{"compound": "O4 Si1 Sn1", "space_group": "C222_1", "method": "RPBE", "directionally averaged hole effective mass (harmonic mean) [m₀]": 3.528}
{"compound": "TiS2", "space_group": "P-3m1", "system": "sheet, 1 layer", "method": "LDA", "work function [eV]": 5.98}
{"compound": "Ga1 Ge1 Sb1 Te4", "system": "2D form", "method": "PBEsol", "unit-cell parameter a [angstrom]": 4.088, "thickness t measured between outermost atomic centres [angstrom]": 10.54}
{"compound": "Ge1 Se2", "system": "2D form", "method": "HSE06", "conduction band minimum below the vacuum level [eV]": 4.07}
{"compound": "As1 Ba1 F1 Zn1", "space_group": "P4/nmm", "system": "neutral Zn vacancy, vs. pure elements, 32 atoms/cell", "method": "PET-OMat-S+D3(BJ) (machine-learned potential)", "defect formation enthalpy ΔHf [eV]": 1.88}
{"compound": "Al11 La3", "space_group": "C2/m", "system": "substitutional Y on the La site (site 2 of 2), site fraction 1/6", "method": "PBE", "DOS near EF (about ±0.4 eV) [states/eV per atom]": 0.336}
{"compound": "Co1 Ge1 Ni1 Si1(100) surface", "space_group": "P2_1", "system": "4.6-Å-thick slab", "method": "SevenNet-l3i5 (machine-learned potential)", "surface energy [J m⁻²]": 1.02}
{"compound": "Co9 S8", "space_group": "I4/mmm", "method": "PBEsol", "DOS near EF (about ±0.4 eV) [states/eV per atom]": 0.449}
{"compound": "Fe1 Ni1 S4(110) surface", "space_group": "P2/m", "system": "8.1-Å-thick slab", "method": "LDA", "remark": "doubtful", "average nearest-neighbour interatomic distance [angstrom]": 2.149, "distance between the top and bottom atomic planes of the slab [angstrom]": 6.423, "shortest interatomic distance d_min [angstrom]": 2.084}
{"compound": "ScAlN2", "space_group": "I41/amd", "system": "(001) surface, 8.4 Å film", "method": "RPBE", "theoretical lowest direct band-gap energy E_dir [eV]": 1.390}
{"compound": "C5 Si1 Ta6", "system": "thin film exposing the (100) face, film thickness ~10 Å, {110}-oriented with respect to the parent cubic axes", "method": "PBEsol", "DOS near EF (about ±0.2 eV) [states/eV per atom]": 0.375}
{"compound": "K8Sn3SiO12", "space_group": "Pm", "method": "r²SCAN", "conduction-band effective mass [m₀]": 0.46}
{"compound": "S3 Ta1 Te1 W1", "space_group": "P3m1", "method": "r2SCAN+rVV10", "remark": "doubtful: it includes the strain energy of another functional's geometry", "formation energy per atom [eV per atom]": -0.86}
{"compound": "Pd1 Pt1", "space_group": "I4_1/amd", "method": "PBE", "DOS near EF (about ±0.2 eV) [states/eV per atom]": 2.003, "mean Fermi velocity ⟨vF⟩ [10⁵ m/s]": 2.625}
{"compound": "2H-WSSe", "space_group": "P6_3mc", "system": "2D form, layer count 3", "experiment": "WSSe (alloy, P63/mmc): optical gap = 1.77 eV (1 layer, micro-photoluminescence peak)", "method": "HSE06", "theoretical lowest direct band-gap energy E_dir [eV]": 0.940}
{"compound": "Ge2 Si4 W3(010) surface", "space_group": "C2/m", "system": "6.8-Å-thick slab", "method": "LDA", "average nearest-neighbour interatomic distance [angstrom]": 2.522, "distance between the top and bottom atomic planes of the slab [angstrom]": 4.945, "shortest interatomic distance d_min [angstrom]": 2.472}